Compound  Space group  System  Theory  Remark  Result  experiment
wurtzite SiGe  P63mc  +2.4% uniaxial strain along [11-20], other dimensions held  Tersoff (force field)  -  strain-induced change in total energy 6.227 meV atom⁻¹; applied uniaxial stress (σ > 0 for tension) 3.850 GPa  -
Si5C3Ge2  I-4m2  +3% biaxial strain in the (001) plane, other dimensions held  r2SCAN  -  mean nearest-neighbour distance 2.073 Å; shortest Ge–neighbor distance in the first coordination shell 2.315 Å; longest Ge bond length in the first coordination shell 2.315 Å  -
Si7C6Ge  R3m  -  r2SCAN+rVV10  doubtful: it includes the strain energy of another functional's geometry  formation energy per atom -0.1 eV atom⁻¹  -
BiSn5Cu3Au3  P3m1  (0001)-plane biaxial strain: +2.4%  PBEsol  -  calculated band gap 0.0 eV  -
B1 LiCl  -  (001) in-plane biaxial strain of +2%, no out-of-plane cell relaxation  r2SCAN+D3(BJ)  doubtful; without LO-TO splitting  highest optical phonon frequency at Γ 247 1/cm  LiCl (Fm-3m): highest zone-centre phonon = 201 cm⁻¹ (film, far-infrared transmission)
A15 Nb3Ga  Pm-3n  +1.5% uniaxial strain along [001]  PET-OMAD-S (machine-learned potential)  -  strain-induced change in total energy 1.989 meV atom⁻¹; applied uniaxial stress (σ > 0 for tension) 2.452 GPa  -
Ir4GdMg  F-43m  -  PET-OMat-S (machine-learned potential)  -  modulus of rigidity (Hill average) 45.37 GPa; Young's modulus E in the Hill approximation 126.3 GPa; elastic stiffness constant C11 220.6 GPa; elastic stiffness constant C12 181.5 GPa; elastic stiffness constant C44 78.86 GPa; Poisson's ratio (Voigt–Reuss–Hill average) 0.392  -
K2NiF4-type RuBa2O4  -  -  PBEsol  -  mean atomic volume 15 Å³/atom  -
Mg2SSe  Cm  -  r2SCAN  -  directionally averaged hole effective mass (harmonic mean) 0.777 mₑ  -
ScAlO3  Pm-3m  -  PBEsol  -  formation energy per atom -2.9 eV atom⁻¹  -
Ni7Eu3BC  P63/mmc  -  PBE+U  -  formation energy per atom -0.2 eV atom⁻¹  -
HfTiNbN3  I4mm  +1.5% biaxial strain in the (110) plane  PBEsol  -  relative change in the (110) interplanar spacing -0.585 %  -